Computed values

r²SCAN gives LiMn2AgAs2 (P4/nmm, no. 129) a largest atomic moment of 3.90 μB, a magnetisation of 0.00 T and a lead of parallel spins over the best other order of -422.9 meV per magnetic atom.
r²SCAN gives Ba2Rh3In (R-3m, no. 166) a density of 8.80 g/cm³, an energy above competing phases of 7 meV/atom, a cohesive energy of 4.14 eV/atom and a states at Fermi level of 0.39 per eV per atom.
r²SCAN+rVV10 gives TlAgS2 (I-42d) a shear modulus of 12 GPa and a Young's modulus of 33 GPa.
r²SCAN+rVV10 predicts that Fe(OH)Cl2·H2O (P1, no. 1) has a density of 2.54 g/cm³ and a cohesive energy of 3.69 eV/atom.
r²SCAN predicts that lutetium oxide fluoride (LuOF) (P4/nmm, no. 129) has a volume of 11.1 Å³/atom.
r²SCAN+rVV10 predicts that HfTiTe (C2/m) (no spin) has a formation energy of -0.53 eV/atom.
r²SCAN+U predicts that Cs2AgCrCl6 (P-3m1, no. 164) has a largest atomic moment of 2.77 μB, a magnetisation of 0.00 T and a lead of parallel spins over the best other order of -1 meV per magnetic atom.
r²SCAN predicts that TlAg4CuSe3 (C2/m, no. 12) has a density of 8.08 g/cm³, an energy above competing phases of 23 meV/atom and a cohesive energy of 2.97 eV/atom.
HSE predicts that Cs2MoCl4 (P4/mmm, no. 123) has a volume of 38.6 Å³/atom.
GGA-PBE predicts that FeRh3N (P4/mmm, no. 123) has a volume of 12.5 Å³/atom.
HSE predicts that Tl2MgSnSe4 (I-42m, no. 121) has a calculated least direct gap of 1.07 eV.
Experiment gives V2O5 (Pmmn) a volume of 12.80 Å³/atom (292 K, diffraction). r²SCAN+U predicts that V2O5 (I213) has a volume of 28.1 Å³/atom.
r²SCAN predicts that InTe2O5F (C2221, no. 20) has a formation energy of -1.50 eV/atom.
r²SCAN gives Ca3Co2Ni7 (R-3m, no. 166) a formation energy of -0.07 eV/atom.
G0W0 from r²SCAN gives KInI2 (P4/mmm, no. 123) (start: r²SCAN) a least direct gap by G0W0 from r2SCAN of 2.95 eV and an excess of the least direct gap over the band gap by G0W0 from r2SCAN of 0.00 eV.
r²SCAN+U predicts that Li4CrF7 (F-43m, no. 216) (remark: the magnetic order is undecided) has a largest atomic moment of 2.44 μB, a magnetisation of 0.25 T and a lead of parallel spins over the best other order of 0.0 meV per magnetic atom.